Formula, Symmetry, System, Theory, Volume [Å³ per atom], lab value
chalcopyrite LiInS2, I-42d, -, r²SCAN+rVV10, 22.5, LiInS2 (Pna21): volume 22.43 Å³/atom (diffraction)
CuSnPTe, R3m, -, HSE12s, 25.8, -
Rb6OTe2, Fm-3m, -, DFT-PBEsol, 36.5, -
Ag2InGaTe4, I-4, at 4 GPa, PET-OMat-S (machine-learned potential), 30.6, -